compound, symmetry, system, method, remark, result, measured
NiCd, P-6m2, -, DFT-r2SCAN, -, DOS at the Fermi level 0.728 states/eV per atom, -
MnNiAl, P63/mmc, uniaxial strain ∥ [1-100]: +1%, DFT-PBE, -, cell volume per atom 12.7 Å³/atom, -
InGa3N3As, Cm, -, DFT-PBEsol, -, DOS near E_F (about ±0.2 eV) 0.080 states/eV per atom, -
Ga5P2As3, Cm, +4.5% axial strain along [100] at fixed cross-section, HSE06@PBE, -, theoretical smallest direct gap 1.236 eV, "unstrained GaAs0.6P0.4 (alloy, F-43m): band gap = 1.91 eV (300 K)"
Rb3InO2, R-3c, keeping the Rb3AuO2 lattice, DFT-PBE, -, avg. NN distance r_NN 2.446 angstrom; average In-site bond length (2 nearest neighbors) 2.177 angstrom, -
anatase TiO2, I41/amd, -0.75% biaxial strain in the (001) plane, DFT-PBEsol, -, energy relative to the unstrained structure 1.159 meV per atom; half-trace of the in-plane stress tensor (compression negative) -2.081 GPa, -
Heusler ZrCu2Al, -, -, MACE-MPA-0 (machine-learned potential), -, bulk modulus B 135 GPa, -
NaScHf2O6, I-42m, at a pressure of 8 GPa, optB86b-vdW, doubtful, electron effective mass m* 3.93 m_e, -
TiNbC2, R-3m, shear strain of +3.6% between the [1-100] and [11-20] directions, DFT-PBE, -, DOS near E_F (about ±0.2 eV) 0.322 states/eV per atom; average Fermi velocity 6.012 10⁵ m/s; energy relative to the unstrained structure 8.877 meV per atom; shear stress τ 7.358 GPa, -
CdHg2Zn2Te5, Imm2, -, DFT-r2SCAN, -, cell volume per atom 32.6 Å³/atom, -
Ni3Cu2Al5, P4/mmm, uniaxial strain ∥ [110]: -3%, DFT-PBE, -, cell volume per atom 12.4 Å³/atom, -
tausonite (strontium titanium oxide), -, uniaxial strain ∥ [111]: -1.2%, PET-OMat-S (machine-learned potential), -, energy relative to the unstrained structure 1.456 meV per atom; axial stress under uniaxial loading (tensile positive) -3.231 GPa, -
FeCo7, Cmm2, -, LAK, doubtful: it includes the strain energy of another functional's geometry, heat of formation 0.03 eV/atom, -
CdZn3S3Se, R3m, "(0001)-plane biaxial strain: +3%, cell clamped out of plane", DFT-PBEsol, -, lowest zone-centre optic mode frequency (negative when imaginary) 65.09 1/cm, -
Sc3NiSi3, C2/m, -, DFT-PBEsol, -, unit cell dimension a 9.729 angstrom; unit-cell edge length b 3.945 angstrom; cell length c 12.69 angstrom; density 4.036 g/cm3; avg. NN distance r_NN 2.499 angstrom; conventional-cell β 110.2 °, -
Ba2SrTi3O9, Pm, -, MACE-MPA-0+D3(BJ) (machine-learned potential), -, heat of formation -3.34 eV/atom, -
TiMo3S4Se4, Pmm2, (010) plane strained biaxially by +2%, GFN1-xTB (tight binding), doubtful: it relaxed to a cell whose proportions differ from the given one's by over 8%, cell volume per atom 19.4 Å³/atom, -
wurtzite gallium(III) antimonide, -, -, DFT (LDA), -, lowest zone-centre optic mode frequency (negative when imaginary) 37.32 1/cm, -
SrLaInO4, I4mm, -, DFT-r2SCAN, -, theoretical electronic band gap 3.26 eV, -
Ta2Mo3C5, P-6m2, -, vdW-DF-cx, -, theoretical electronic band gap 0.00 eV, -
MgB2Cl8, P-3m1, -, PBE+D3(BJ), doubtful, signed birefringence (n_ε − n_ω) -0.048, -
CdMgTe2, P3m1, -, PBE+D3(BJ), -, theoretical electronic band gap 1.42 eV, -
rhombohedral nickel subselenide, R32, -, DFT (LDA), -, theoretical electronic band gap 0.00 eV, -
GaYBi2, P3m1, -, MACE-MPA-0 (machine-learned potential), -, single-crystal elastic constant C11 32.56 GPa; single-crystal elastic constant C12 21.61 GPa; single-crystal elastic constant C13 24.75 GPa; single-crystal elastic constant C33 64.22 GPa; single-crystal elastic constant C44 -0.05 GPa, -
Rb4STe, R-3m, -, PET-MAD-S 1.6 (machine-learned potential), -, cell volume per atom 44.8 Å³/atom, -
nickel tungsten oxide (NiWO4), P2/c, (001) plane strained biaxially by +1.5%, DFT-r2SCAN, -, electron effective mass m* 1.11 m_e, -
BeMg, P-6m2, at a pressure of 8 GPa, r²SCAN+D3(BJ), doubtful, average Fermi velocity 9.443 10⁵ m/s, -
CaRh2O4, Fd-3m, -, DFT-PBE, -, hole effective mass (harmonic mean over directions) 2.299 m_e, -
SnGe, Imm2, -, DFT-r2SCAN, -, unit cell dimension a 4.324 angstrom; unit-cell edge length b 4.334 angstrom; cell length c 18.47 angstrom; density 5.509 g/cm3; avg. NN distance r_NN 2.616 angstrom; minimum first-shell coordination distance d_min of Sn 2.650 angstrom, -
germanium(II) selenide (GeSe), -, "2D sheet, under an in-plane biaxial strain of -1.5%", DFT (LDA), -, ionization potential (IP) 4.25 eV, -
Hf2WSiC4, P3m1, -, DFT-PBE, -, DOS near E_F (about ±0.2 eV) 0.405 states/eV per atom, -
GeTiO3, R-3, (0001) plane strained biaxially by -2%, DFT (LDA), -, theoretical smallest direct gap 1.536 eV, -